First-principles data

Within r2SCAN, D019 WIr3 [P63/mmc] is found to have a V/N of 14.4 Å³ per atom. In experiments on WIr3 (P63/mmc), the volume is 14.35 Å³/atom (diffraction). YMnGa [Pnma] was studied in r2SCAN, where its V/N equals 20.5 Å³ per atom.